TASK predicts that trigonal NaLiZnS₂ (No. 156) has a calculated band gap of 3.53 eV. In the lab, NaLiZnS2 (alloy, P-3m1) shows a band gap of 3.41 eV (UV-Vis transmission).
GGA-PBEsol gives tetragonal LiRhSi₂ (No. 129) a volume of 14.3 Å³ per atom.